Simulation summary

Task: estimate the DFT-PBEsol result for the (100) face of magnesium metasilicate (MgSiO₃) (#12) (5.2 Å thin film).
Answer: ionization energy 6.38 eV

Q: What does DFT-PBEsol give for the point defect Cl_{S} in pyrite-type CdS₂ (12.5% Cl doping) (remark: doubtful: the moment doesn't fit the electron count, so bands are partly filled on this k-mesh)?
A: The total spin moment ms of the cell is 0.656 Bohr magnetons and the largest on-site spin moment is 0.263 Bohr magnetons.

Q: What does DFT-PBE give for a neutral Al vacancy in B20 PtAl (P213) (32-atom cell)?
A: The average outward displacement of the defect's nearest neighbors is 0.009 Å and the largest displacement of a host atom is 0.071 Å.

Q: What does r2SCAN+rVV10 give for the (110) face of VNbO₄ (#109) (7.0 Å thin film)?
A: The largest on-site spin moment is 1.467 Bohr magnetons.

Task: estimate the DFT-r2SCAN result for C substituting for N in δ′-NbN (P63/mmc) (1 in 18).
Answer: near-Fermi-level density of states (DOS, window half-width ≈ 0.4 eV) 0.214 states/eV per atom

Q: What does PBE+D3(BJ) give for Rb₂CdI₂Cl₂ (#139)?
A: The electron effective mass m* is 0.44 m_0.

Task: estimate the PET-OMAD-S (machine-learned potential) result for NaYZnN2 (I4mm).
Answer: frequency of the lowest Γ-point optical mode (negative values denote imaginary frequencies) 120.8 cm-1

Task: estimate the PBE+D3(BJ) result for a sheet of NbMoS2Se2 (Pm) (1 layer).
Answer: average distance from each atom to its closest neighbor 2.461 Å, vertical distance between the top and bottom atoms 3.336 Å, length of lattice vector a 3.307 Å and unit-cell edge length b 5.723 Å

Task: estimate the DFT-PBE result for the (112̄0) face of GaAlO₃ (#161) (7.4 Å thin film).
Answer: calculated VBM–CBM gap 2.18 eV
Measurements on GaAlO3 (alloy, R-3c) find a band gap of 6.45 eV (film, XPS energy-loss onset).

Task: estimate the DFT (LDA) result for the (010) surface of Ga3Al3As3Bi2Sb (Cm) (19.2 Å film) (remark: doubtful: it includes the strain energy of another functional's geometry).
Answer: γ_surf 0.59 J/m²

Task: estimate the DFT-PBE result for Sb substituting for S in Cd2SSe (P3m1) (1 in 9).
Answer: substitution energy E_sub 2.31 eV

Task: estimate the PET-OMat-S (machine-learned potential) result for the (100) face of Sc₂GaN₃ (#36) (16.1 Å thin film).
Answer: γ_surf 1.41 J/m²